Computed values

We ran DFT (LDA) on A15 V3Ir [Pm-3n] (+3.6% equibiaxial strain in (111), other strain components zero) and found that its electronic DOS in a window of about ±0.2 eV centered on the Fermi energy is 0.739 states/eV per atom.

We ran B3LYP on Pb2CdO2I2 [C2/m] and found that its calculated smallest direct gap is 3.680 eV.

We ran DFT-PBEsol on Cu4As [I4/m] (+2.4% uniaxial strain parallel to [110]) and found that its electronic DOS in a window of about ±0.2 eV centered on the Fermi energy is 0.303 states/eV per atom, its strain energy E_s is 2.122 meV per atom and its uniaxial normal stress (compression negative) is 2.179 GPa.

We ran DFT (r2SCAN) on CaZrTeO6 [P312] and found that its m_e* is 0.57 mₑ.

We ran r²SCAN+D3(BJ) on SnWMoS6 [Cm] (+1% uniaxial strain parallel to [010]) and found that its lattice parameter a is 15.83 Å, its b lattice parameter is 3.325 Å, its lattice constant c is 7.164 Å, its density is 5.512 g/cm3, its mean NN distance is 2.434 Å and its shortest S–X distance (X in the first shell) is 2.351 Å.

We ran DFT (r2SCAN) on In2AlGaP2Sb2 [Cm] (ε_biax = -1.6% in the (010) plane) (remark: without LO-TO splitting) and found that its ω_max(Γ) is 368 1/cm.

When ScCo2Al [Fm-3m] (in the unit cell of ScCo2Sn) is calculated with DFT (r2SCAN), the minimum optical phonon frequency ω_min at the Γ point (imaginary modes negative) is 171.1 1/cm.

When B1 lithium bromide is calculated with DFT (LDA), the volume per atom is 18.9 A^3/atom. Experiment gives it a volume of 20.81 Å³/atom (diffraction).

We ran DFT-PBEsol on SrCaMg4Al2Sn2 [Amm2] and found that its electronic DOS in a window of about ±0.2 eV centered on the Fermi energy is 0.276 states/eV per atom, its polycrystalline shear modulus in the Voigt-Reuss-Hill approximation is 30.77 GPa, its Hill-averaged Young's modulus is 74.79 GPa, its VRH Poisson's ratio is 0.215, its longitudinal wave velocity of the polycrystalline aggregate is 5.015 km s⁻¹ and its transverse sound velocity v_t of the polycrystalline aggregate is 3.021 km s⁻¹.

We ran r²SCAN+D3(BJ) on LaCu4In [F-43m] (ε_biax = -2% in the (001) plane) and found that its strain energy E_s is 5.934 meV per atom and its average of the two in-plane principal stresses (tension taken as positive) is -2.958 GPa.

When In2Al2SbAs3 [Cm] is calculated with PET-OMat-S+D3(BJ) (machine-learned potential), the volume per atom is 26.9 A^3/atom.

We ran DFT-PBEsol on ordered RbCl0.25Br0.75 [Pm-3m] (-2.4% uniaxial strain parallel to [110]) and found that its minimum optical phonon frequency ω_min at the Γ point (imaginary modes negative) is 30.58 1/cm.

We ran DFT (r2SCAN) on Ti3Ag2Ga [P4/mmm] and found that its calculated energy band gap is 0.00 eV.

When beta-beryllium oxide (ε_biax = +2% in the (110) plane) is calculated with hybrid DFT (HSE06), the calculated energy band gap is 8.67 eV. As measured, unstrained BeO (P63mc) has a band gap of 10.59 eV (ground-state structure, not zinc-blende; at Γ).

When ZrNi5 [Cmmm] (-0.8% uniaxial strain parallel to [010]) is calculated with hybrid DFT (HSE06) (remark: without LO-TO splitting), the ω_max(Γ) is 258 1/cm.

When Sc2HfGa5 [I4mm] is calculated with PET-OMat-S (machine-learned potential), the minimum optical phonon frequency ω_min at the Γ point (imaginary modes negative) is 55.61 1/cm.